- P2Te2S in R-3m: rev-vdW-DF2 cell volume per atom 23.2 Å³ per atom
- Ca4K4AsP3 in I4mm: hybrid DFT (HSE06) cell volume per atom 32.0 Å³ per atom
- uranium arsenide in P6_3/mmc, wurtzite starting geometry: DFT-LDA cell volume per atom 28.2 Å³ per atom; vs expt.: UAs (Fm-3m): volume = 23.96 Å³/atom (diffraction)
- CuTlSe in P4/nmm: BEEF-vdW cell volume per atom 24.8 Å³ per atom
- NaCl-type indium phosphide, +0.8% [110] uniaxial strain: PET-OMAD-S (machine-learned potential) cell volume per atom 20.4 Å³ per atom; vs expt.: unstrained InP (F-43m): volume = 25.27 Å³/atom (diffraction)
- Zr3PbBa2O9 in C2, (100) plane strained biaxially by +3.6%: DFT (r2SCAN) cell volume per atom 15.6 Å³ per atom
- Cu2Ni2NbTi in P-3m1: PET-OMat-S (machine-learned potential) cell volume per atom 13.1 Å³ per atom
- MgZnO2 in Cm: DFT (r2SCAN) cell volume per atom 11.8 Å³ per atom
- magnesium indium selenide in Fd-3m: rev-vdW-DF2 cell volume per atom 26.3 Å³ per atom
- cobalt phosphoselenide in P2_1/c, (100) plane strained biaxially by -1.2%: PET-OMat-S (machine-learned potential) cell volume per atom 14.8 Å³ per atom
- Sn2Zn2SrBa in P-3m1, (0001) plane strained biaxially by -2.4%: MACE-MPA-0 (machine-learned potential) cell volume per atom 29.6 Å³ per atom
- barium orthosilicate in P2_1/m, (100) plane strained biaxially by -3.6%: LAK cell volume per atom 17.6 Å³ per atom; vs expt.: unstrained Ba2SiO4 (Pnma): volume = 15.84 Å³/atom (diffraction)
- ReSTe in F-43m: TM cell volume per atom 21.0 Å³ per atom; vs expt.: volume = 21.19 Å³/atom (diffraction)
- Ga4AuAgPt2 in Pm: PET-OMat-S (machine-learned potential) cell volume per atom 17.4 Å³ per atom
- AlIrTcTa in P4_2/mmc: MS1 cell volume per atom 14.7 Å³ per atom
- GaSc2YN4 in P1, ordering with Cm symmetry, 46% of pairs unlike: hybrid DFT (HSE06) cell volume per atom 11.8 Å³ per atom
- SiBr3At in Pmn2_1: PET-MAD-S 1.6+D3(BJ) (machine-learned potential) cell volume per atom 36.7 Å³ per atom
- CdRuBa2N in P4/mmm: GAM cell volume per atom 28.0 Å³ per atom
- InCu6Pt in P-6m2, under an applied pressure of 2.5 GPa: DFT (PBEsol) cell volume per atom 12.7 Å³ per atom
- Pb3ZnS3Se in Pmmm: DFT (r2SCAN) cell volume per atom 25.0 Å³ per atom
- AgCu5P in P4/mmm: vdW-DF3-opt2 cell volume per atom 13.2 Å³ per atom
- Co2CrMn5Mo4 in C2/m: DFT (PBEsol) cell volume per atom 11.9 Å³ per atom
- TiV2SnS8 in P2/m: rVV10 cell volume per atom 19.9 Å³ per atom
- WMoNb2Se10 in P-4m2: DFT (r2SCAN) cell volume per atom 29.6 Å³ per atom
- vanadium carbide in P6_3/mmc, initial structure: NiAs type: DFT (PBEsol) cell volume per atom 9.2 Å³ per atom; vs expt.: VC (Fm-3m): volume = 9.14 Å³/atom (diffraction)
- ZnMg5Se3Te3 in P3m1: DFT (r2SCAN) cell volume per atom 29.0 Å³ per atom
- AlPd3Au3Pt in C2/c: PET-OMat-S (machine-learned potential) cell volume per atom 16.1 Å³ per atom
- AgNi4Ca2P3 in P-4m2: r²SCAN+rVV10 cell volume per atom 14.9 Å³ per atom
- Lu2ZnGe2 in Immm: DFT (r2SCAN) cell volume per atom 19.8 Å³ per atom
- CuMnO2 in P-1, +0.5% uniaxial strain along [100]: PET-OMat-S (machine-learned potential) cell volume per atom 12.2 Å³ per atom; vs expt.: unstrained CuMnO2 (C2/m): volume = 11.38 Å³/atom (diffraction)
- Pd5YSe in P4/mmm, -1.5% [001] uniaxial strain: DFT (r2SCAN) cell volume per atom 17.3 Å³ per atom
- C12H12Br2Cl2CuN2 in P-1, +3% biaxial strain in the (001) plane: HSE06+D3 cell volume per atom 12.7 Å³ per atom; vs expt.: unstrained C12H12Br2Cl2CuN2 (P-1): volume = 12.40 Å³/atom (111 K, diffraction)